| Formula | Symmetry | Case | Method | Remark | Result | measured |
|---|---|---|---|---|---|---|
| Y3CuSi2Al3 | P-62m | - | BLYP | - | volume 20.2 Å³/atom | - |
| tetragonal Sr2Cr3As2O2 | I-4m2 | at 4 GPa | MACE-MPA-0 (machine-learned potential) | - | volume 16.6 Å³/atom | - |
| trigonal Sc2GaN3 | P-3m1 | - | PET-OMAD-S (machine-learned potential) | without LO-TO splitting | top optical phonon 647 cm-1 | - |
| tetragonal Li2ScBO4 | I-4 | - | optPBE-vdW | - | mean electron mass 1.28 m_e | - |
| CaMg2Sb2 | P-3m1 | - | GGA-PBEsol | - | volume 27.9 Å³/atom | volume = 28.51 Å³/atom (diffraction) |
| thortveitite (scandium disilicate) | - | -1.2% biaxial strain in the (001) plane | SevenNet-l3i5 (machine-learned potential) | - | energy relative to the unstrained cell 2.457 meV/atom; mean in-plane stress, positive in tension -2.798 GPa | - |
| Ag2Ni2AsP | P4mm | on the lattice of Rh2Ni2AsP | GGA-PBEsol | - | density of states within about 0.2 eV of the Fermi level 0.620 states/eV per atom; Drude plasma energy (mean over directions) 5.927 eV; Drude plasma energy (in the basal plane) 6.174 eV; Drude plasma energy (along c) 5.401 eV; resistivity times mean free path, ρλ (mean over directions) 7.532 10⁻¹⁶ Ω m²; resistivity times mean free path, ρλ (in the basal plane) 6.836 10⁻¹⁶ Ω m² | - |
| omega-niobium | - | +1.5% uniaxial strain along [1-100] | EAM (force field) | - | volume 18.6 Å³/atom | unstrained Nb (Im-3m): volume = 17.98 Å³/atom (diffraction) |
| triclinic Al3GaO4 | P1 | +2.4% uniaxial strain along [001] | r²SCAN | - | longest distance from Ga to its first shell of neighbours 1.948 Å; mean transverse strain -0.770 % | - |
| trigonal Ga3AlN2P2 | P3m1 | on the lattice of Ga3AlN2As2 | HSE | without LO-TO splitting | top optical phonon 609 cm-1 | - |
| tetragonal Pd2AgSn | P4/mmm | - | PBEsol+DMFT | - | largest lasting moment of a d shell in the paramagnet 0.000 μB; largest instantaneous moment of a d shell 0.644 μB; mass enhancement of the quasiparticles 1.015 | - |
| hexagonal GaAlS2 | P-6m2 | - | PET-OMAD-S+D3(BJ) (machine-learned potential) | - | energy of formation -0.82 eV/atom | - |